Simulation summary

Q: What does HSE give for the (100) surface of LaRhNiGa2 (space group P4/nmm) (4.3 Å film)?
A: The calculated bandgap is 0.00 eV.

Task: estimate the SCAN+rVV10 result for a (10-10) film of Fe2Ge (about 11 Å thick, with Pt for the outermost Fe).
Answer: calculated bandgap 0.00 eV

In the lab, FeEuO3 (Pnma) shows a band gap of 2.31 eV (nanostructure, diffuse reflectance).
Q: What does GGA-PBEsol give for FeEuO3 (space group Pnma, No. 62) (remark: not the ground state)?
A: The calculated bandgap is 0.00 eV.

Task: estimate the GGA-PBEsol result for a thin film exposing the (001) face of InY5Te4 (~9 Å thick, indexed on the ordered crystal's axes, outermost In replaced by Ga).
Answer: calculated bandgap 0.00 eV

When Bi1.5In0.5Se3 (alloy, R-3m) is measured, the band gap is 0.6 eV (film, optical).
Task: estimate the HSE12s result for Bi3InSe6 (space group Cmc21).
Answer: calculated bandgap 1.39 eV

Task: estimate the HSE result for Zn3MgCsP3 (space group Pmm2, No. 25).
Answer: calculated bandgap 1.33 eV

Q: What does HISS give for the (111) surface of Sc2CrH6 (space group Fm-3m) (7.5 Å film)?
A: The calculated bandgap is 1.87 eV.

Q: What does DFT-LDA give for the (100) surface of Na3CoO2 (space group P42/mnm) (13.9 Å film)?
A: The calculated bandgap is 0.33 eV.

Q: What does HISS give for the Pd7Pt2 (10-10) surface (space group P-62m, No. 189) (thickness t = 6.6 Å)?
A: The calculated bandgap is 0.00 eV.

Q: What does r2SCAN+rVV10 give for the PdCo2La6 (11-20) surface (space group P-31m, No. 162) (thickness t = 3.5 Å)?
A: The calculated bandgap is 0.00 eV.

Q: What does N12-SX give for Bi4Sb2Se9 (space group C2/m, No. 12)?
A: The calculated bandgap is 0.91 eV.

Task: estimate the r²SCAN result for the (110) surface of BaAgInP2 (space group C2/m) (8.1 Å film).
Answer: calculated bandgap 1.05 eV